Calculated properties

r2SCAN meta-GGA predicts that CuAu-I ordered InGaAs<sub>2</sub> (space group P-4m2, No. 115) has a calculated bandgap of 0.30 eV. In experiments on Ga0.5In0.5As (alloy), the band gap is 0.8 eV (polycrystal, 100 K, direct, n = 5e16 to 2.5e18 cm-3, photoconductivity).

HSE06 hybrid DFT predicts that hexagonal LiSiC (space group P6<sub>3</sub>/mmc, No. 194) has a calculated bandgap of 0.00 eV.

HSE06 hybrid DFT predicts that tetragonal LaSm<sub>3</sub>O<sub>4</sub>Te<sub>2</sub> (space group P4mm, No. 99) (remark: 4f levels left out) has a calculated bandgap of 2.06 eV.

r2SCAN meta-GGA predicts that trigonal Mg<sub>15</sub>Ti<sub>2</sub>O<sub>14</sub>NF<sub>4</sub> (space group P-3m1, No. 164) has a calculated bandgap of 0.00 eV.

r2SCAN meta-GGA predicts that cubic Co<sub>3</sub>Se<sub>4</sub> has a calculated bandgap of 0.35 eV.

HSE06 hybrid DFT gives sulvanite Cu3VS4 (space group P-43m) a calculated bandgap of 2.03 eV. Experiment gives it a band gap of 1.55 eV (powder, optical spectroscopy).

HSE06 hybrid DFT predicts that InAlO3 (space group P63/mmc) has a calculated bandgap of 4.11 eV.

HSE06 hybrid DFT gives orthorhombic Tl<sub>2</sub>Zn<sub>3</sub>Se<sub>4</sub> (space group Pmc2<sub>1</sub>, No. 26) a calculated bandgap of 1.86 eV.